DFT results

Q: What does DFT-r2SCAN give for HfTi3 [P6/mmm]?
A: The volume is 18.7 Å³ per atom.

Task: estimate the r²SCAN+rVV10 result for NaBeP [P-6m2].
Answer: volume 17.2 Å³ per atom

Task: estimate the DFT-r2SCAN result for Sc12Ni6Ge [Im-3].
Answer: volume 18.8 Å³ per atom

Task: estimate the DFT-r2SCAN result for LiFe3AlSi3N8 [P-4].
Answer: volume 10.3 Å³ per atom

Task: estimate the rev-vdW-DF2 result for Sb4Te [P2_1/m].
Answer: volume 31.2 Å³ per atom

Q: What does DFT-r2SCAN give for ScHf4Ir3Pt2Sn2Bi2Te [Cm]?
A: The volume is 21.6 Å³ per atom.

Task: estimate the DFT-PBEsol result for LiAl2C2 [P-3m1].
Answer: volume 10.8 Å³ per atom

Q: What does rev-vdW-DF2 give for PF3 (phosphorus(III) fluoride) [P6_3mc]?
A: The volume is 18.1 Å³ per atom.

Q: What does DFT-r2SCAN give for ZnGaAlO4 [Imma]?
A: The volume is 9.9 Å³ per atom.

Task: estimate the DFT-HSE06 result for Cu2Zn2SiS2Cl2 [I-4m2].
Answer: volume 20.6 Å³ per atom

Task: estimate the r²SCAN+rVV10 result for spinel cadmium indium selenide.
Answer: volume 26.4 Å³ per atom

Task: estimate the DFT-r2SCAN result for Mg3Zr4NbN8 [R-3m].
Answer: volume 11.3 Å³ per atom

Task: estimate the DFT-r2SCAN result for HfTaSi [I4/mmm].
Answer: volume 17.7 Å³ per atom

Q: What does DFT-r2SCAN give for Na2Si2O5 (disodium disilicate) [P2_1/c]?
A: The volume is 12.9 Å³ per atom.
Experiment gives it a volume of 13.09 Å³/atom (diffraction).

Task: estimate the r²SCAN+rVV10 result for NaAg3Si2O6 [Pca2_1].
Answer: volume 13.3 Å³ per atom

Task: estimate the DFT-r2SCAN result for Lu5CN4 [I4/m].
Answer: volume 13.5 Å³ per atom

Q: What does DFT-r2SCAN give for Y2Bi2Te [P4/nmm]?
A: The volume is 30.9 Å³ per atom.

Q: What does r²SCANh give for BaZr2Ti4O13 [C2/m]?
A: The volume is 13.9 Å³ per atom.

Q: What does DFT-r2SCAN give for KNaLaAg(BO3)2 [P21/c]?
A: The volume is 13.7 Å³ per atom.

Q: What does r²SCAN+rVV10 give for ScIn17N18 [R3m]?
A: The volume is 15.4 Å³ per atom.

Q: What does DFT-r2SCAN give for Ti2Fe2Ir2ZnSi [P-4m2]?
A: The volume is 12.8 Å³ per atom.

Q: What does HSE06+D3 give for Rb2Na2Sn2Sb2BrCl [R3m]?
A: The volume is 31.4 Å³ per atom.

Q: What does r²SCAN+rVV10 give for AgAlSnSe4 [I-4]?
A: The volume is 26.7 Å³ per atom.

Q: What does DFT-r2SCAN give for Nowotny phase Mo5Si3C?
A: The volume is 13.3 Å³ per atom.